First-principles data

Calculations on MnCuSe$_2$ (P3m1, trigonal) with PET-OMat-S (machine-learned potential) (remark: without LO-TO splitting) yield a highest optical phonon frequency at Γ of 247 cm^-1.

With HSE06@PBE, we obtain for β-trigermanium tetranitride (P6$_3$/m, hexagonal) ((0001) plane strained biaxially by -1.2%) a calculated bandgap energy of 3.65 eV.

With PBE, we obtain for HfGe$_3$Si$_2$N$_8$ (Pm, monoclinic) an electron effective mass of 0.34 m_0.

Calculations on InGa3Al2As6 (Cm) with PBE yield a V/N of 24.6 Å^3/atom.

Calculations on Cd$_3$Pb$_3$S$_2$Se$_4$ (P4mm, tetragonal) ((110) plane strained biaxially by -0.8%) with r2SCAN yield a V/N of 25.3 Å^3/atom.

Calculations on FeBi$_2$ScO$_6$ (R3, rhombohedral) ((0001)-plane biaxial strain: +2.25%, cell clamped out of plane) with PBEsol (remark: not the ground state) yield a lowest optical-branch frequency at the BZ center (negative for an imaginary mode) of 70.72 cm^-1.

With PET-OMAD-S (machine-learned potential), we obtain for SiSn (P$\bar{6}$m2, hexagonal) a V/N of 26.9 Å^3/atom.

With TPSS, we obtain for CdZr$_2$ (I4/mmm, tetragonal) a ΔH$_f$ of -0.13 eV per atom.

With HSE06@PBE, we obtain for LuLaSi$_2$O$_7$ (C2, monoclinic) a calculated lowest direct bandgap of 6.721 eV.

With PBE, we obtain for Al$_2$ScBiO$_6$ (I$\bar{4}$2m, tetragonal) (8 GPa) a V/N of 10.0 Å^3/atom.

With LDA, we obtain for SnGe4Si (C2) (remark: doubtful: the gap is so narrow that the bands may be inverted) an electron effective mass of 0.06 m_0.

With PBEsol, we obtain for AlScSi$_2$O$_7$ (C2, monoclinic) a calculated lowest direct bandgap of 4.555 eV.

Calculations on ZnCdTe$_2$ (P$\bar{4}$m2, tetragonal) ((110)-plane biaxial strain: +2.4%, cell clamped out of plane) with PET-OMat-S (machine-learned potential) yield an energy difference ΔE with respect to the unstrained lattice of 9.307 meV/atom and a mean biaxial stress (tension positive) of 1.794 GPa.

With revPBE, we obtain for Sn$_2$SrPbO$_6$ (I$\bar{4}$2m, tetragonal) an electron effective mass of 0.44 m_0.

Calculations on LaBaLiTeO$_6$ (F$\bar{4}$3m, cubic) (16 GPa) with PBE (remark: doubtful) yield a hole effective mass (harmonic mean over directions) of 1.180 m_0.

Calculations on a 2D sheet of MoWO$_6$ (uniaxially strained by +0.5% along a shortest lattice vector) with revTPSS (remark: doubtful) yield an electron affinity χ of 6.83 eV.

With PBE+D3(BJ), we obtain for nevskite (bismuth monoselenide) ((0001) plane strained biaxially by -3%) a mean biaxial stress (tension positive) of -2.344 GPa.

With PBEsol, we obtain for Ti$_2$Cs$_4$S$_5$ (Cm, monoclinic) a net magnetic moment μ of 0.00 μB per atom.

Calculations on tetragonal tungsten silicide with MACE-MPA-0 (machine-learned potential) yield a V/N of 13.5 Å^3/atom. When it is measured, the volume is 13.48 Å³/atom (diffraction).

With rev-vdW-DF2, we obtain for Pb$_2$SSe (P4mm, tetragonal) a V/N of 28.0 Å^3/atom.

Calculations on Co$_9$NbTa$_2$ (P$\bar{3}$m1, trigonal) ((10$\bar{1}$0) plane strained biaxially by +2%) with PBE yield a V/N of 12.3 Å^3/atom.

Calculations on CoNi2Ge6 (I4/mmm) with PBE yield a lowest optical-branch frequency at the BZ center (negative for an imaginary mode) of 79.58 cm^-1.

Calculations on Co3Fe (Pm-3m) with PET-OMat-S (machine-learned potential) yield a longitudinal wave velocity of the polycrystalline aggregate of 5.705 km s⁻¹, a transverse wave speed c$_T$ in a polycrystalline solid of 2.952 km s⁻¹ and a Debye characteristic temperature from elastic data of 441.6 K.

With PBE, we obtain for Nb$_5$TaAsP$_5$ (Cm, monoclinic) (+2.25% shear deformation between [001] and [010]) a near-Fermi-level density of states (DOS, window half-width ≈ 0.4 eV) of 0.262 states/eV per atom.